First-principles data

WTaCN (space group P-6, No. 174); DFT (r2SCAN); V/N 11.4 Å^3/atom
Zr<sub>3</sub>HfSi<sub>4</sub> (space group Pm, No. 6); PET-OMAD-S (machine-learned potential) (remark: without LO-TO splitting); highest Γ-point phonon frequency 395 cm-1
PbFe<sub>2</sub>GeI<sub>2</sub>, 2D sheet; DFT-PBE; enthalpy of formation 0.19 eV/atom
C15 Zn<sub>2</sub>Zr (space group Fd-3m, No. 227), under 2.5 GPa; DFT-PBEsol; density of states N(E) averaged over approximately E<sub>F</sub> ± 0.2 eV 1.251 states/eV per atom; m.p. 1511 K; vs lab value: Zn2Zr (Fd-3m) at ambient pressure: melting point = 1453 K (quoted from phase-diagram compilations)
InB3N3As (space group Pmm2); PBE+D3(BJ); V/N 18.7 Å^3/atom
SnGe3O8 (space group Cmmm), -3% uniaxial strain along [001]; DFT-PBE; electron band mass 0.21 mₑ
Si<sub>2</sub>GeSn (space group Pmm2, No. 25), [001] axis strained uniaxially by +3%; DFT-PBEsol; longest Sn–neighbour distance in the first coordination sphere 2.612 Å; strain averaged over the two transverse directions -0.874 %
beta1-ThK<sub>2</sub>F<sub>6</sub>; SevenNet-0 (machine-learned potential); V/N 16.5 Å^3/atom
Sn<sub>4</sub>Cu<sub>2</sub>AuCo (space group P2/m, No. 10), ε<sub>biax</sub> = -3% in the (001) plane, all other strains zero; MACE-MPA-0 (machine-learned potential); elastic strain energy 22.45 meV atom⁻¹; mean in-plane stress σ<sub>∥</sub> (positive = tensile) -6.578 GPa
GaScO<sub>3</sub> (space group R32, No. 155); SevenNet-l3i5 (machine-learned potential); V/N 11.0 Å^3/atom
SnGe<sub>2</sub>SiO<sub>8</sub> (space group Imm2, No. 44), under 4 GPa; DFT-PBEsol; electron band mass 0.27 mₑ
Ge<sub>2</sub>SbAuTe<sub>5</sub> (space group P3m1, No. 156); DFT (r2SCAN); density of states N(E) averaged over approximately E<sub>F</sub> ± 0.2 eV 0.625 states/eV per atom
Bi<sub>2</sub>Sn<sub>2</sub>Ni<sub>3</sub> (space group C2/m, No. 12); DFT (LDA); density of states N(E) averaged over approximately E<sub>F</sub> ± 0.2 eV 0.456 states/eV per atom
chalcopyrite cadmium tin diphosphide; DFT-PBEsol; lowest Γ-point phonon frequency excluding acoustic modes (imaginary reported as negative) 56.20 cm-1
BiAs<sub>3</sub>Se<sub>3</sub>Te<sub>3</sub>, 2D sheet; rSCAN; hole effective mass (harmonic mean over directions) 0.365 mₑ
AlIn<sub>2</sub>ScN<sub>4</sub> (space group Cm, No. 8); SevenNet-l3i5 (machine-learned potential); G<sub>Hill</sub> 52.92 GPa; modulus of elasticity (Hill average) 140.9 GPa